ordered Pd₃Te₁.₅Se₀.₅ in R3, no. 146 | r2SCAN | a 6.722 Å | length of lattice vector c 15.99 Å | crystal density 8.761 g cm⁻³ | mean distance to the closest neighbouring atom 2.611 Å
AgIn₅ in P4/mmm, no. 123 | r2SCAN | a 3.284 Å | length of lattice vector c 13.55 Å | crystal density 7.751 g cm⁻³ | mean distance to the closest neighbouring atom 3.152 Å
ZrSi₂C₃ in Imm2, no. 44, (100) biaxial strain, ε = -2.4% | HSE06 | a 3.243 Å | cell parameter along the b axis 9.670 Å | length of lattice vector c 4.447 Å | crystal density 4.369 g cm⁻³ | mean distance to the closest neighbouring atom 1.896 Å | shortest Zr–neighbor distance in the first coordination shell 2.129 Å
wurtzite-stannite Cu₂CdSiS₄, at a pressure of 7.5 GPa | r2SCAN | a 7.428 Å | cell parameter along the b axis 6.237 Å | length of lattice vector c 6.107 Å | crystal density 4.646 g cm⁻³ | mean distance to the closest neighbouring atom 2.183 Å | shortest Cd–neighbor distance in the first coordination shell 2.475 Å [measured: Cu2CdSiS4 (Pmn21): a = 7.609, b = 6.481, c = 6.249 Å (single crystal, 296 K, single-crystal XRD, on the paper's own axes); Cu2CdSiS4 (wurtz-stannite, Pmn21) at ambient pressure: density = 4.258 g/cm³ (300 K, X-ray)]
YZrIr₂Al in I4̄m2, no. 119, uniaxial [001] strain of +2.4% | r2SCAN | a 4.091 Å | length of lattice vector c 11.94 Å | crystal density 9.836 g cm⁻³ | mean distance to the closest neighbouring atom 2.745 Å | shortest Al–neighbor distance in the first coordination shell 2.638 Å | longest Al–neighbour distance in the first coordination sphere 2.893 Å
CaCo₂Si₂ in I4/mmm, no. 139, uniaxial [110] strain of +3% | r2SCAN | a 3.918 Å | length of lattice vector c 9.785 Å | crystal density 4.736 g cm⁻³ | mean distance to the closest neighbouring atom 2.416 Å | shortest Co–neighbor distance in the first coordination shell 2.263 Å | longest Co–neighbour distance in the first coordination sphere 2.263 Å [measured: unstrained CaCo2Si2 (I4/mmm): a = 3.92, c = 9.92 Å]
ordered ScTe₀.₅Se₁.₅ in P1, no. 1, (010) biaxial strain, ε = -1.5% | r2SCAN | a 6.638 Å | cell parameter along the b axis 6.871 Å | length of lattice vector c 7.484 Å | crystal density 4.884 g cm⁻³ | mean distance to the closest neighbouring atom 2.624 Å | shortest Se–neighbor distance in the first coordination shell 2.380 Å
ordered Ge₀.₅Si₀.₅C in P6̄m2, no. 187 | r²SCAN+D3(BJ) | a 3.147 Å | length of lattice vector c 6.986 Å | crystal density 3.457 g cm⁻³ | mean distance to the closest neighbouring atom 1.817 Å | shortest Si–neighbor distance in the first coordination shell 1.817 Å | longest Si–neighbour distance in the first coordination sphere 1.817 Å
CdPbF₆ in R3̄, no. 148 | r2SCAN | a 5.311 Å | length of lattice vector c 15.33 Å | crystal density 5.767 g cm⁻³ | mean distance to the closest neighbouring atom 2.095 Å
Cu₃PO₄ in P3̄m1, no. 164 | r²SCAN+D3(BJ) | a 6.300 Å | crystal density 5.369 g cm⁻³ | mean distance to the closest neighbouring atom 1.704 Å
ScAgTe₂ in R3m, no. 160 | HSE06 | a 4.253 Å | length of lattice vector c 22.46 Å | crystal density 5.778 g cm⁻³ | mean distance to the closest neighbouring atom 2.806 Å
Mo₃Pt₂Cu₃ in P4̄m2, no. 115 | r2SCAN | a 3.888 Å | length of lattice vector c 7.454 Å | crystal density 12.80 g cm⁻³ | mean distance to the closest neighbouring atom 2.680 Å
LaNi₂Ge₂ in I4/mmm, no. 139 | r2SCAN | a 4.184 Å | length of lattice vector c 9.897 Å | crystal density 7.696 g cm⁻³ | mean distance to the closest neighbouring atom 2.548 Å [measured: a = 4.186, c = 9.904 Å (ThCr2Si2-type body-centred tetragonal, 300 K, powder XRD)]
Be₂CdS₂Se in Cmc2₁, no. 36 | r2SCAN | a 11.38 Å | cell parameter along the b axis 6.429 Å | length of lattice vector c 5.987 Å | crystal density 4.146 g cm⁻³ | mean distance to the closest neighbouring atom 2.212 Å | mean separation ⟨d⟩ between beryllium and its 4 closest neighbors 2.157 Å
ScIn₂N₃ in Imm2, no. 44 | r2SCAN | a 3.515 Å | cell parameter along the b axis 10.51 Å | length of lattice vector c 4.938 Å | crystal density 5.766 g cm⁻³ | mean distance to the closest neighbouring atom 2.120 Å
thortveitite-type In₂Ge₂O₇, (001) biaxial strain, ε = +1% | r2SCAN | a 6.768 Å | cell parameter along the b axis 8.912 Å | length of lattice vector c 4.902 Å | crystal density 5.613 g cm⁻³ | mean distance to the closest neighbouring atom 1.817 Å | shortest In–neighbor distance in the first coordination shell 2.134 Å [measured: In2Ge2O7 (C2/m): a = 6.647, b = 8.773, c = 4.918 Å (300 K, X-ray diffraction, on the paper's own axes)]
MgCu₂HfTe₄ in I4̄2m, no. 121, (001) biaxial strain, ε = -3% | r2SCAN | a 6.045 Å | length of lattice vector c 12.78 Å | crystal density 5.975 g cm⁻³ | mean distance to the closest neighbouring atom 2.628 Å | shortest Hf–neighbor distance in the first coordination shell 2.735 Å | longest Hf–neighbour distance in the first coordination sphere 2.735 Å
Cd₅HgSe₄Te₂ in P3m1, no. 156 | r2SCAN | a 4.444 Å | length of lattice vector c 21.77 Å | crystal density 5.948 g cm⁻³ | mean distance to the closest neighbouring atom 2.687 Å
Sc3Si5 in P-62m | r2SCAN | a 6.299 Å | length of lattice vector c 3.886 Å | crystal density 3.423 g cm⁻³ | mean distance to the closest neighbouring atom 2.546 Å
ordered W₀.₇₅Mo₀.₂₅S₂ in Pmm2, no. 25 | r²SCAN+D3(BJ) | a 3.168 Å | cell parameter along the b axis 12.39 Å | length of lattice vector c 5.488 Å | crystal density 6.967 g cm⁻³ | mean distance to the closest neighbouring atom 2.402 Å | mean separation ⟨d⟩ between sulfur and its 3 closest neighbors 2.403 Å
ordered Ge₀.₂₅Si₀.₇₅ in P4̄m2, no. 115, at a pressure of 3 GPa | PBEsol | a 3.849 Å | length of lattice vector c 5.432 Å | crystal density 3.238 g cm⁻³ | mean distance to the closest neighbouring atom 2.346 Å | shortest Si–neighbor distance in the first coordination shell 2.338 Å | longest Si–neighbour distance in the first coordination sphere 2.373 Å
Cu2HgSnSe2Te2 in Fmm2 | r2SCAN | a 8.579 Å | cell parameter along the b axis 8.600 Å | length of lattice vector c 11.90 Å | crystal density 6.501 g cm⁻³ | mean distance to the closest neighbouring atom 2.533 Å | shortest Cu–neighbor distance in the first coordination shell 2.448 Å
ordered Sr₀.₂Ca₀.₈O in C2/m, no. 12, (001) biaxial strain, ε = -1.6% | r2SCAN | a 11.24 Å | cell parameter along the b axis 3.385 Å | length of lattice vector c 8.489 Å | crystal density 3.852 g cm⁻³ | mean distance to the closest neighbouring atom 2.367 Å | shortest Ca–neighbor distance in the first coordination shell 2.337 Å
SrNiSeO6 in P312, at 4 GPa | r2SCAN | a 4.804 Å | length of lattice vector c 5.347 Å | crystal density 4.992 g cm⁻³ | mean distance to the closest neighbouring atom 1.870 Å | shortest Ni–neighbor distance in the first coordination shell 1.849 Å | longest Ni–neighbour distance in the first coordination sphere 1.849 Å
GaAl2N3 in I4/mmm, at 5 GPa | r2SCAN | a 2.883 Å | length of lattice vector c 12.25 Å | crystal density 5.406 g cm⁻³ | mean distance to the closest neighbouring atom 2.009 Å | shortest N–neighbor distance in the first coordination shell 1.995 Å | longest N–neighbour distance in the first coordination sphere 2.075 Å
NaZn₂AlS₄ in I4̄2m, no. 121 | r2SCAN | a 5.709 Å | length of lattice vector c 10.34 Å | crystal density 3.045 g cm⁻³ | mean distance to the closest neighbouring atom 2.329 Å
BaMg₂Cu₂ in I4/mmm, no. 139, uniaxial [001] strain of +0.75% | r2SCAN | a 4.388 Å | length of lattice vector c 12.27 Å | crystal density 4.400 g cm⁻³ | mean distance to the closest neighbouring atom 2.854 Å | shortest Ba–neighbor distance in the first coordination shell 3.373 Å | longest Ba–neighbour distance in the first coordination sphere 3.772 Å
ordered CuGa₀.₅Al₀.₅O₂ in Pnnm, no. 58 | r2SCAN | a 5.043 Å | cell parameter along the b axis 11.36 Å | length of lattice vector c 2.903 Å | crystal density 5.746 g cm⁻³ | mean distance to the closest neighbouring atom 1.876 Å
Nb₃W₂Mo in Amm2, no. 38 | r2SCAN | a 4.543 Å | cell parameter along the b axis 4.573 Å | length of lattice vector c 9.650 Å | crystal density 12.30 g cm⁻³ | mean distance to the closest neighbouring atom 2.780 Å
W₂TiSi₂C₅ in R3m, no. 160, uniaxial [0001] strain of +2% | r2SCAN | a 3.134 Å | length of lattice vector c 42.33 Å | crystal density 7.356 g cm⁻³ | mean distance to the closest neighbouring atom 1.955 Å | shortest Ti–neighbor distance in the first coordination shell 1.987 Å | longest Ti–neighbour distance in the first coordination sphere 2.169 Å
AcGaF₆ in R3̄m, no. 166, at a pressure of 8 GPa | r2SCAN | a 6.991 Å | length of lattice vector c 6.814 Å | crystal density 7.094 g cm⁻³ | mean distance to the closest neighbouring atom 1.952 Å
Zr₂ZnGa₃ in R3̄m, no. 166 | r2SCAN | a 5.257 Å | length of lattice vector c 12.65 Å | crystal density 7.521 g cm⁻³ | mean distance to the closest neighbouring atom 2.745 Å